compound & symmetry & case & functional & remark & result & measured \\
\hline
SrGa7 & P4/mmm & - & PBEsol with the coupling to phonons & - & γ 6.54 mJ/(mol K²) & - \\
YPd$_{2}$Al & Fm$\bar{3}$m, No. 225 & wavelength: 633, thickness: 10 & PBEsol & - & minimum plasma frequency over polarization directions 5.69 eV; reflectivity at 633 nm 64 %; localised surface plasmon Q factor (−ε$_{1}$/ε$_{2}$) for 633 nm light 1.20; L* value 70; colour coordinate a* 18; CIE 1976 colour parameter b* 25 & - \\
TlInPb$_{2}$ & P4/mmm, No. 123 & - & r2SCAN & - & magnetic moment per atom 0.00 μB per atom & - \\
Li$_{3}$Br$_{3}$(ClO$_{2}$)$_{2}$ & C2, No. 5 & - & r2SCAN+rVV10 & - & ε(0) 5.8 & - \\
TaCrH$_{3}$ & P4/nmm, No. 129 & element: H & a learned potential, harmonic, on a structure that the potential relaxed and DFT didn't & - & wavenumber of the lowest-lying q = 0 optical phonon computed with an ML potential (negative for an unstable mode) 91 cm⁻¹; highest Γ-point phonon frequency without LO-TO splitting (machine-learning potential) 1428 cm⁻¹; lowest phonon frequency at cell-doubling wavevectors from a machine-learning potential (negative if imaginary) 51 cm⁻¹; most negative phonon frequency (MLIP, 0 if no imaginary modes) 0 cm⁻¹; highest phonon wavenumber calculated with a machine-learning force field 1492 cm⁻¹; ⟨ω$_{ph}$⟩ (ML potential) 842 cm⁻¹ & - \\
Ba$_{4}$OBr$_{3}$Cl$_{3}$ & P6$_{3}$mc, No. 186 & - & r2SCAN+rVV10 & - & maximum thickness-extensional electromechanical coupling k_t² 6.4 %; highest longitudinal piezoelectric charge constant 24.2 pC/N; piezoelectric coefficient e$_{33}$ along the direction of its maximum 0.39 C m⁻²; largest thin-film transverse piezoelectric coefficient e31,f 0.41 C m⁻²; piezoelectric voltage coefficient g$_{33}$ along the direction of its maximum 280.0 mV m/N; max. harvester FoM e$_{31}$,f²/ε 2.1 GPa & - \\
calcium hydride fluoride & Pnma, No. 62 & - & r2SCAN+rVV10 & - & decomposition energy (negative if stable) 35 meV atom⁻¹ & - \\
silver hexafluoroarsenate & R$\bar{3}$, No. 148 & no spin & r2SCAN & - & volumetric mass density 4.40 g/cc; cohesive energy per atom 3.46 eV per atom & - \\
Zr$_{3}$HgAl & Cmmm, No. 65 & - & PBEsol & - & magnetic moment per atom 0.00 μB per atom & - \\
LiCoTaSe4 & R3m & - & r2SCAN & - & calculated E$_{g}$ 0.00 eV & - \\
V2Ga5 & P4/mbm & - & r2SCAN+rVV10 & - & volume 15.3 Å3/atom & volume = 15.47 Å³/atom (diffraction) \\
In4Te4SeS & P3m1 & - & r2SCAN+rVV10 & - & magnetic moment per atom 0.00 μB per atom & - \\
LiTbCr$_{2}$O$_{8}$ & P$\bar{4}$n2, No. 118 & - & HSE06 & 4f levels left out & calculated E$_{g}$ 3.86 eV & - \\
LuYTe$_{6}$ & Amm2, No. 38 & - & r2SCAN+rVV10, from the optical spectrum & - & Drude plasma frequency 6.01 eV & - \\
In13N3 & P3m1 & - & r2SCAN+rVV10 & - & volume 22.2 Å3/atom & - \\
KCN$_{2}$H & Cm, No. 8 & - & r2SCAN & - & electronic dielectric constant 2.30; wavenumber of the lowest optical phonon at the Γ point 88 cm⁻¹; highest zone-centre phonon wavenumber with the longitudinal-optical (LO) correction 3366 cm⁻¹; average frequency of the IR-active modes 108 cm⁻¹ & - \\